Calculated properties

* Li3H3As2 in Pm: r2SCAN+D4 mean atomic volume 15.7 A^3/atom
* orthorhombic BeHg₂TeSe₂ in Cmc2₁: GGA-PBEsol mean atomic volume 25.8 A^3/atom
* alpha-tin monosulfide in Pnma, at 4 GPa: r²SCAN mean atomic volume 22.8 A^3/atom; vs experiment: SnS (Pnma) at ambient pressure: volume = 24.31 Å³/atom (diffraction)
* trigonal In₂AlSb₃ in P3m1: PET-MAD-S 1.6+D3(BJ) (machine-learned potential) mean atomic volume 32.5 A^3/atom
* Sc3AlO6 in R-3: r2SCAN+D3(BJ) mean atomic volume 10.9 A^3/atom
* trigonal Ti₂Nb₄C₃ in P3̄m1: r2SCAN+SOC mean atomic volume 13.8 A^3/atom
* cubic Be₄Se₃O in P4̄3m, +2% uniaxial strain along [110]: GFN1-xTB (tight binding) mean atomic volume 14.9 A^3/atom
* CdMgSSe in P3m1: optB86b-vdW mean atomic volume 25.9 A^3/atom
* rhombohedral NaLiSn₂I₆ in R3: r²SCAN mean atomic volume 39.0 A^3/atom
* rhombohedral Na₂InRhCl₆ in R3: PET-OMat-S+D3(BJ) (machine-learned potential) mean atomic volume 24.5 A^3/atom
* monoclinic Rb₂SnGeSbBi in Cm: HSE mean atomic volume 37.7 A^3/atom
* orthorhombic ScCo₂CSi in Fmm2: HSE mean atomic volume 10.9 A^3/atom
* cubic ZrRu₂Si in Fm3̄m, at 6 GPa: PET-MAD-S 1.6 (machine-learned potential) mean atomic volume 14.2 A^3/atom
* monoclinic molybdenum diphosphide in C2/m: MS0 mean atomic volume 14.5 A^3/atom
* orthorhombic In₂GaAlP₄ in Pmm2: r²SCAN mean atomic volume 23.0 A^3/atom
* NaRhTe2 in R-3m: PET-MAD-S 1.6 (machine-learned potential) mean atomic volume 25.1 A^3/atom